Crystal, Symmetry, System, Theory, Mean atomic volume [Å³/atom], experiment
BaAg2Zn, R-3m, -, MACE-MPA-0 (machine-learned potential), 27.2, -
Nb2AgCl12, P-1, -, r²SCAN+D3(BJ)-ATM, 25.4, -
RbScTe2, R-3m, -, PBEsol, 32.8, -
W2P3, P6_3/mmc, -, rVV10, 16.8, -
TiNbCu2, P4/mmm, -, r2SCAN, 14.3, -
CsAuS, Cmcm, -, LDA, 30.4, -
CdHg2STe2, C222, -, HISS, 28.0, -
InGa2N2As, P3m1, at 5 GPa, PBEsol, 15.5, -
YScGa2, Amm2, -, r²SCAN+SOC, 22.0, -
CuPN2, I-42d, -, r²SCAN+D3(BJ), 9.4, -
Hg2SSe, Pmn2_1, -, PET-OMat-S (machine-learned potential), 28.8, -
Ti4NiPd, P4/mmm, -, BEEF-vdW, 15.5, -
2H-tantalum disulfide, -, -1.5% uniaxial strain along [11-20], r²SCAN+D3(BJ), 19.1, unstrained TaS2 (P63/mmc): volume = 19.18 Å³/atom (diffraction)
MgGeN2, I-42d, -, r2SCAN, 11.7, -
NiAl5, C2/m, -, HSE06, 14.7, -
MoPt2-type VPt2, -, -, WC, 14.3, volume = 14.39 Å³/atom (diffraction)
Ti2WIn, P4/mmm, -, r2SCAN, 17.4, -
BaMg2Sb2, I4/mmm, -, r²SCAN+rVV10, 30.6, BaMg2Sb2 (P-3m1): volume = 31.92 Å³/atom (diffraction)
ScGe2TaO8, I-4m2, -, PBEsol, 11.2, -
WNbC, P-3m1, -, PBEsol, 13.0, -
Rb2NiO2, I4/mmm, -, r2SCAN, 22.6, volume = 22.82 Å³/atom (diffraction)
Ag2Ga2SSe3, R3m, -, LDA, 21.5, -
YVO4, I41/amd, at 3 GPa, PBEsol, 12.9, YVO4 (I41/amd) at ambient pressure: volume = 13.28 Å³/atom (diffraction)
Ta3NbMo2C6, P3m1, -, HSE06, 10.7, -